Computed values

Compound & Space group & System & Method & Remark & Result & measured \\
\hline
rhombohedral Mg$_2$ZrSiO$_6$ & R3 & - & rigid-ion Morse (force field) & without LO-TO splitting & highest-frequency Γ mode without LO–TO splitting 839 cm⁻¹ & - \\
L12 NbRu$_3$ & - & -2.4% biaxial strain in the (001) plane, other dimensions held & CHGNet 0.3.0 (machine-learned potential) & - & strain energy per atom 28.86 meV atom⁻¹; direction-averaged in-plane stress σ$_{ip}$ (positive for tension) -13.79 GPa & - \\
cubic CsRbSnI$_6$ & F-43m & +0.75% uniaxial strain along [111] & PBEsol+D3(BJ) & - & calculated band gap E$_g$ 0.00 eV & - \\
TiAl12 & Im-3 & - & GGA-PBEsol & - & ρ 2.820 g/cm^3; mean NN distance 2.742 Å; cell length a 7.593 Å; ⟨d$_{NN}$⟩ (Ti site, 12-fold coordination) 2.742 Å & - \\
monoclinic MnFe$_2$Co & P2/m & -2% biaxial strain in the (001) plane & GGA-PBE & - & longest Fe–X distance (X = first-shell neighbor) 2.491 Å; out-of-plane strain ε$_⊥$ for the (001) orientation 1.633 % & - \\
orthorhombic NiPt$_3$Pd$_2$Au$_2$ & Fmm2 & +1.5% biaxial strain in the (010) plane & MACE-MPA-0 (machine-learned potential) & - & strain energy per atom 6.440 meV atom⁻¹; direction-averaged in-plane stress σ$_{ip}$ (positive for tension) 4.162 GPa & - \\
trigonal Mg$_2$Zn$_2$S$_3$Se & P3m1 & - & SevenNet-0 (machine-learned potential) & without LO-TO splitting & highest-frequency Γ mode without LO–TO splitting 338 cm⁻¹ & - \\
InGaN2 & Pmc21 & +0.75% uniaxial strain along [010] & HSE06@PBE & - & calculated band gap E$_g$ 1.55 eV & In0.5Ga0.5N (alloy, wurtzite, P63mc): band gap = 1.75 eV (film, 295 K, optical absorption) \\
orthorhombic Cd$_2$HgF$_6$ & Immm & +2% biaxial strain in the (100) plane & DFT-LDA & - & longest Cd–X distance (X = first-shell neighbor) 2.342 Å; out-of-plane strain ε$_⊥$ for the (100) orientation -2.488 % & - \\
24R-zinc sulfide & - & -1.5% biaxial strain in the (11-20) plane & GGA-PBE & - & volume 19.8 Å³/atom & unstrained ZnS (4-layer polytype, P63mc): volume = 19.81 Å³/atom (diffraction) \\
monoclinic GaAl$_3$PSb$_3$ & Cm & - & GGA-PBEsol & - & E$_f$ -0.17 eV atom⁻¹ & - \\
monoclinic tantalum pentoxide & C2/m & - & GGA-PBE & - & minimum optical phonon frequency ω$_{min}$ at the Γ point (imaginary modes negative) 100.2 cm⁻¹ & - \\
orthorhombic MoVN$_2$ & Pmm2 & - & r²SCAN & - & E$_f$ -0.93 eV atom⁻¹ & - \\
AlB3N4 & Imm2 & at 4.5 GPa & PBE+D3(BJ) & - & longest Al–X distance (X = first-shell neighbor) 1.691 Å; volume change -9.162 % & - \\
tetragonal HfAuSiP & P4/nmm & - & GGA-PBEsol & - & volume 16.5 Å³/atom & - \\
Sr2ZrRuO6 & I4/m & +2.4% uniaxial strain along [001], other dimensions held & optB88-vdW & - & electronic density of states near the Fermi level (within about 0.2 eV) 0.280 states/eV per atom; spin polarization around the Fermi energy -96.02 %; largest atomic spin magnetic moment 1.399 μB & - \\